Calculated properties

When the point defect O_i in orthorhombic dimolybdenum carbide is calculated with r²SCAN, the binding energy of a single interstitial O atom is 0.50 eV, the lattice volume expansion due to a single oxygen interstitial is 4.8 Å3 and the difference in total cell magnetic moment (with minus without one interstitial O atom) is 0.00 μ_B. When Nd2Hf2O7 in Fd-3m is calculated with HSE06 (remark: 4f levels left out), the computed energy gap is 5.50 eV. Measurements on it find a band gap of 5.0 eV (single crystal, ultraviolet absorption). When CGaMn2 MAX phase(10-10) in P63/mmc is calculated with r2SCAN+rVV10, the specific surface energy is 1.75 J m⁻². We ran r2SCAN+rVV10 on Gd2K2Sb2Se9 in C2/m and found that its B_0 is 32 GPa. When BTa4Zn(211) in P4/nbm is calculated with r²SCAN, the specific surface energy is 2.83 J m⁻². We ran r²SCAN on CaLaMgO6Ta in Pc and found that its B_0 is 154 GPa. When CuLaS3 in P21 is calculated with r²SCAN, the average volume per atom is 21.4 Å³/atom. We ran r2SCAN+rVV10 on HgTl6 in R-3 and found that its equilibrium crystal shape (ECS) elongation is 1.04, its degree of flatness of the equilibrium particle shape is 1, its percentage area of the main crystallographic form in the equilibrium habit is 29 %, its area-weighted mean surface energy from the Wulff construction is 0.485 J m⁻², its formation energy at a particle size of 5 nm is 0.112 eV/atom and its sphericity of the Wulff shape is 0.96.